First-principles data

TmPdSn (P$\bar{6}$2m) by DFT (r2SCAN) (remark: 4f levels left out) → theoretical band gap 0.00 eV
Ti$_{8}$Nb (C2/m) by DFT (r2SCAN) → density 5.02 g/cm³, energy above competing phases 31 meV/atom, cohesive energy 4.85 eV/atom, states at Fermi level 0.76 per eV per atom
HfCo$_{2}$B$_{2}$ (I4/mmm) by DFT (r2SCAN) → volume 10.0 Å³/atom
FeCo$_{4}$Al$_{3}$ (P4/mmm), j: 0.4, double counting: fixed, bands: r2scan, kelvin: 600 by r²SCAN+DMFT at 600 K with J = 0.4 eV and a fixed double counting, paramagnetic → paramagnet's gap by DMFT 0.0 eV, paramagnet's largest lasting local moment along one axis by DMFT 1.30 μB, largest instantaneous local moment along one axis by DMFT 1.99 μB
NbNiSi (Pnma) by DFT (r2SCAN) → net magnetic moment 0.00 μB/atom
Cu2ZnSiSe3S (Cm) by hybrid DFT (HSE06) → theoretical least direct gap 1.78 eV
Mo$_{2}$NiB$_{2}$ (Immm) by the RPA on the volume (on r²SCAN's orbitals) → volume by the RPA 10.29 Å³ per atom; vs experiment: volume = 10.23 Å³/atom (diffraction)
Zr5Pb3O (P63/mcm) by DFT (PBEsol) → volume 20.0 Å³/atom
pyrite-type PdAs$_{2}$ (100) by r²SCAN+rVV10 → work function 5.11 eV
SrRuO$_{4}$ (I4$_{1}$/a) by DFT (r2SCAN) → net magnetic moment 0.00 μB/atom
V$_{12}$FeGe$_{3}$ (Pmmm) by DFT (r2SCAN) → volume 13.1 Å³/atom
CoRh$_{4}$Si$_{2}$ (R$\bar{3}$m) by DFT (r2SCAN) → largest atomic moment 2.17 μB, magnetisation 0.00 T, size of the spin polarisation at Fermi level 0.00 %, lead of parallel spins over the best other order -62 meV per magnetic atom
Li$_{2}$PbGeS$_{4}$ (I$\bar{4}$2m) by DFT (r2SCAN) → net magnetic moment 0.00 μB/atom
Lu4CoGe8 (Pmm2) by PBEsol+DMFT at 600 K with a fixed double counting → magnetic ions' share of the states at the poorer edge of the gap by DMFT, taken as 0 if there is no gap or a wide band sets it 0.00 %
Cd4ZnTe5 (I-4) by r²SCAN+rVV10 → volume 33.2 Å³/atom
AgAlTe$_{2}$ (101) (I$\bar{4}$2d) by r²SCAN+rVV10 → surface energy 0.45 J/m2
BaSrF4 (I41/amd) by the RPA on formation and cohesion (on r²SCAN's orbitals) → cohesive energy by the RPA 5.18 eV per atom, formation energy by the RPA -4.15 eV per atom
suolunite (Ca2Si2O5(OH)2·H2O) (Fdd2) by derived from the RPA on the volume (on r²SCAN's orbitals) → density by the RPA 2.692 g/cm³; vs experiment: density = 2.683 g/cm³ (suolunite)
CsSn$_{2}$(AsO$_{4}$)$_{3}$ (R$\bar{3}$c) by DFT (r2SCAN) → shear modulus 44 GPa, Young's modulus 115 GPa
Li$_{2}$Ta$_{4}$O$_{11}$ (R$\bar{3}$c) by an optimally tuned hybrid (PBE-based) → tuned share of exact exchange at short range 26.0 %, spread of the Wannier function that it's tuned on 1.09 Å²
Ca$_{4}$PdCu$_{3}$ (Pmm2) by derived from VASP (r²SCAN) and from the RPA on formation and cohesion (on r²SCAN's orbitals) → disagreement between the RPA's formation energy and the functional's 0.009 eV per atom
stoiberite (Cu$_{5}$V$_{2}$O$_{10}$) by r²SCAN+U → bulk modulus 58 GPa
antiperovskite Ca$_{3}$BiN (Pm$\bar{3}$m) by AFQMC on the volume (with the RPA's size correction and r²SCAN's curve) → bulk modulus by AFQMC 60.8 GPa, volume by AFQMC 23.31 Å³ per atom; vs experiment: volume = 23.36 Å³/atom (diffraction)
orthorhombic YAlO$_{3}$ by diffusion Monte Carlo on cohesion (with LDA's fixed nodes) → cohesive energy by diffusion Monte Carlo 6.93 eV per atom